Computed values

According to GGA-PBE, B3 Ca1 Ge1 (Cmmm) has a ρ_calc of 3.57 g/cm³, a formation energy with respect to competing phases of 87 meV atom⁻¹, a cohesive energy of the solid of 5.22 eV atom⁻¹ and a density of states at the Fermi energy of 0.14 per eV per atom.
At the r2SCAN+U level, FeRhO4 (Cmmm) shows a ρ_calc of 5.90 g/cm³, a formation energy with respect to competing phases of 62 meV atom⁻¹ and a density of states at the Fermi energy of 0.05 per eV per atom.
According to r²SCAN, MnGaP2 (I-42d) has a maximum local moment m_max of 3.71 μ_B, a magnetization of 0.57 T, a magnitude of the spin polarization at the Fermi level of 100 % and an energetic preference for ferromagnetism over the lowest-lying alternative ordering of 38 meV per magnetic atom.
According to r²SCAN, GdVWO6 (Pc) has a calculated VBM–CBM gap of 0.30 eV.
At the r2SCAN+rVV10 level, Bi2 Ca1 Hg1 O4 (P4/mmm) shows a bulk modulus of 47 GPa.
At the r2SCANh level, LiBiSe2 (P-3m1) shows a formation energy of -0.80 eV atom⁻¹.
According to r²SCAN, Al1 Au1 Cs2 F6 (I4/mmm) has a formation energy of -2.90 eV atom⁻¹.
At the r²SCAN level, Ge4 Na1 Ru1 (I4/mcm) shows a ρ_calc of 5.79 g/cm³, a formation energy with respect to competing phases of 139 meV atom⁻¹, a cohesive energy of the solid of 3.88 eV atom⁻¹ and a density of states at the Fermi energy of 0.37 per eV per atom.
According to GGA-PBE, K1 S2 Sb1 (C2/c) has a cell volume per atom of 31.2 Å³/atom.
According to r2SCANh, Cl5 Cs2 Nb1 O1 (I4mm) has a calculated VBM–CBM gap of 3.23 eV.
At the r2SCAN+rVV10 level, F5 K1 Tc1 (C2/c) shows a maximum local moment m_max of 1.65 μ_B, a magnetization of 0.00 T and an energetic preference for ferromagnetism over the lowest-lying alternative ordering of -9 meV per magnetic atom.
At the r2SCAN+rVV10 level, Cr1 F1 O1 (P42/mmc) shows a magnetization M of 0.00 Bohr magnetons per atom.
At the r²SCAN level, Fe2 Ni1 Si1 (F-43m) shows a modulus of elasticity in shear of 94 GPa and a Young's modulus of elasticity of 246 GPa.
At the GGA-PBE level, tetragonal cerium dicarbide shows a ρ_calc of 6.07 g/cm³, a formation energy with respect to competing phases of 53 meV atom⁻¹, a cohesive energy of the solid of 6.86 eV atom⁻¹ and a density of states at the Fermi energy of 1.31 per eV per atom. When it is measured, the density is 5.56 g/cm³ (X-ray density).
According to GGA-PBE, Ho1 Mo6 S8 (R-3) has a ρ_calc of 6.08 g/cm³, a formation energy with respect to competing phases of 12 meV atom⁻¹ and a density of states at the Fermi energy of 0.38 per eV per atom.
At the r²SCAN level, Cd1 Eu1 Ge1 Li1 (F-43m) shows a formation energy of -0.26 eV atom⁻¹.
According to r2SCAN+U, Sr2VTcO6 (Cmmm) has a calculated minimum vertical gap between the valence and conduction bands of 0.52 eV.
At the r2SCAN+rVV10 level, As1 H5 Mg1 O6 (P1) shows a ρ_calc of 3.42 g/cm³ and a cohesive energy of the solid of 4.06 eV atom⁻¹.
At the r²SCAN level, Ni2 P1 Pd1 (Cmcm) shows a calculated VBM–CBM gap of 0.00 eV.
According to r2SCAN+U+rVV10, BaMnF4 (barium manganese fluoride) (Cmc21) has a formation energy of -3.58 eV atom⁻¹.
According to GGA-PBE, double perovskite LiLa2RuO6 has a formation energy of -2.44 eV atom⁻¹.
According to r²SCAN, As2 Co1 Mn1 Rb1 (P4/mmm) has a formation energy of -0.46 eV atom⁻¹.
According to r2SCAN+D3, IO3 (diiodine hexaoxide) (C2/m) has a ρ_calc of 5.20 g/cm³ and a formation energy with respect to competing phases of 131 meV atom⁻¹.
According to r2SCAN+U, Cs1 F6 Fe2 (Imma) has a cell volume per atom of 16.1 Å³/atom. As measured, Cs1 F6 Fe2 (Pnma) has a volume of 15.69 Å³/atom (298 K, diffraction).